Calculated properties

Q: What does HSE06 hybrid DFT give for P_{S} (site 1 of 5) in Mg2Pb2SnS5 (space group R3m, No. 160) (sublattice concentration 1/15)?
A: The calculated largest E_g near the Fermi energy is 0.593 eV and the calculated energy separation between the highest filled and lowest empty states is 0.000 eV.

Task: estimate the DFT-LDA result for Pd5BiSe2 (space group I4/mmm).
Answer: density of states N(E) averaged over approximately E_F ± 0.2 eV 0.531 states/eV per atom

Task: estimate the optB88-vdW result for Sc3SnO (space group P4/mbm, No. 127) (remark: doubtful: it includes the strain energy of another functional's geometry).
Answer: E_form -1.68 eV/atom

Task: estimate the DFT (PBEsol) result for Nb_{In} in zinc-blende InSb (sublattice concentration 1/16) (remark: doubtful: the moment doesn't fit the electron count, so bands are partly filled on this k-mesh).
Answer: M_tot per cell 1.75 μB and maximum site-projected spin moment 1.137 μB

Task: estimate the HSE06 hybrid DFT result for Hf2NiP (space group P2_1/m, No. 11).
Answer: mean atomic volume 16.1 Å3/atom

Q: What does HSE06 hybrid DFT give for CsRbAu2O2 (space group Immm, No. 71)?
A: The bulk modulus B_0 is 25 GPa.

Q: What does HSE06 hybrid DFT give for the (010) surface of RbO2 (space group C2/c) (4.5 Å film)?
A: The ionization potential (IP) is 4.20 eV.

Task: estimate the r2SCAN meta-GGA result for V3RhPt4 (space group Amm2, No. 38).
Answer: density of states N(E) averaged over approximately E_F ± 0.4 eV 0.956 states/eV per atom and ΔH_mix relative to V3Rh5 (Amm2) and V3Pt5 (Amm2) -38.26 meV/atom

Q: What does r2SCANh give for PbMgSnSe3 (space group C2, No. 5)?
A: The calculated electronic band gap is 0.93 eV.

Task: estimate the SCAN+rVV10 result for ScMnFeCoC (space group Pmmm, No. 47).
Answer: net spin moment 0.62 μB/atom

Task: estimate the DFT-LDA result for a (001) film of MoNi2 (about 11 Å thick, with Si for the outermost Ni).
Answer: vacuum work function 5.14 eV

Task: estimate the HSE06 hybrid DFT result for a (001)-oriented CaMnF6 surface (space group Fm-3m, No. 225) (d_slab = 8.1 Å).
Answer: net spin moment 0.38 μB/atom

Q: What does DFT (PBEsol) give for a (100)-oriented K2TiF5 surface (space group Immm, No. 71) (d_slab = 6.0 Å)?
A: The net spin moment is 0.12 μB/atom.

Task: estimate the v2-sregTM result for a (101)-oriented Sc2PdCu2 surface (space group I4/mmm, No. 139) (d_slab = 9.6 Å).
Answer: vacuum work function 3.45 eV

Q: What does r2SCAN meta-GGA give for Ni3TeO6-type Mn2FeWO6?
A: The lattice parameter along the a axis is 5.223 angstrom and the cell parameter along the c axis is 13.91 angstrom.
Experiment gives it a = 5.297, c = 13.939 Å (polycrystal, 295 K, synchrotron powder XRD).

Task: estimate the HSE12s result for a (010)-oriented Au2Sn2Sb surface (space group Cmc2_1, No. 36) (d_slab = 12.6 Å).
Answer: vacuum work function 4.42 eV